Simulation summary

| compound | symmetry | system | theory | remark | atomic volume [Å³ per atom] | measured |
|---|---|---|---|---|---|---|
| Rb2SrSnIBr5 | Pmmm | - | PET-MAD-S 1.6+D3(BJ) (machine-learned potential) | - | 41.5 | - |
| ordered Mg0.4Zn0.6O | Imm2 | -3% uniaxial deformation along [100] | DFT-PBEsol | - | 11.7 | - |
| AlV | P4/mmm | - | DFT-PBE | - | 14.3 | - |
| inverse spinel CdIn2O4 | Imma | - | MACE-MPA-0 (machine-learned potential) | - | 14.4 | CdIn2O4 (Fd-3m): volume 13.75 Å³/atom (diffraction) |
| zinc-blende CdTe | F-43m | - | DFT-PBEsol | - | 34.2 | volume 34.01 Å³/atom (diffraction) |
| double perovskite Sr2NiTeO6 | C2/m | - | DFT-PBEsol | - | 12.2 | volume 12.33 Å³/atom (diffraction) |
| TiSi2O6 | C222 | at a pressure of 3 GPa | PET-OMat-S+D3(BJ) (machine-learned potential) | - | 15.4 | - |
| Pb2BiTaO6 | Amm2 | under biaxial strain of -2.25% in the (001) plane | PET-OMat-S (machine-learned potential) | - | 18.1 | - |
| Al3PAsSb | P3m1 | under biaxial strain of -1.5% in the (0001) plane | DFT (LDA) | - | 23.2 | - |
| Li2BiNbS6 | R-3 | - | SevenNet-l3i5 (machine-learned potential) | - | 21.4 | - |
| WC-type MoN | - | under biaxial strain of +0.8% in the (0001) plane | PET-MAD-S 1.6 (machine-learned potential) | - | 10.2 | unstrained MoN (P63mc): volume 10.01 Å³/atom (diffraction) |
| Ba2BiTaO6 | R-3 | under biaxial strain of +1% in the (0001) plane | DFT (LDA) | - | 15.4 | - |
| ordered Hf0.25Zr0.75Se2 | P4/mmm | at a pressure of 5 GPa | PET-OMAD-S (machine-learned potential) | - | 21.7 | - |
| MgMnFeO4 | Pmn2_1 | - | PBE+U | - | 11.2 | - |
| TiZr2VSi4 | Pmm2 | - | PET-OMat-S (machine-learned potential) | - | 16.1 | - |
| 2H-ScCuO2 | P63/mmc | at 3 GPa | DFT-PBEsol | - | 12.3 | ScCuO2 (P63/mmc) at ambient pressure: volume 12.78 Å³/atom (200 K, diffraction) |
| Ta2WMo2 | I4mm | +0.75% biaxial strain in the (001) plane | PET-OMat-S (machine-learned potential) | - | 16.9 | - |
| alpha-quartz SiO2 | P3221 | - | DFT (LDA) | - | 12.2 | volume 13.03 Å³/atom (diffraction) |
| Ag3BO3 | R32 | -2.4% uniaxial strain along [0001] | DFT-PBEsol | - | 12.7 | unstrained Ag3BO3 (R32): volume 13.59 Å³/atom (diffraction) |
| ordered W0.25Mo0.75SSe | Pm | - | GFN1-xTB (tight binding) | doubtful: it relaxed to a cell whose proportions differ from the given one's by over 8% | 18.6 | - |
| ordered Sn1.5Ge1.5N4 | Pm | - | PET-MAD-S 1.6 (machine-learned potential) | - | 14.4 | - |
| Cd2Bi2O7 | Fd-3m | - | DFT-PBE | - | 14.5 | - |
| BaTiO3 | C222_1 | +1.5% uniaxial deformation along [001] | PET-OMat-S (machine-learned potential) | - | 14.0 | unstrained BaTiO3 (R3m): volume 12.84 Å³/atom (diffraction) |
| BiNbC2 | P6_3mc | at a pressure of 0.5 GPa | PET-OMAD-S+D3(BJ) (machine-learned potential) | - | 17.2 | - |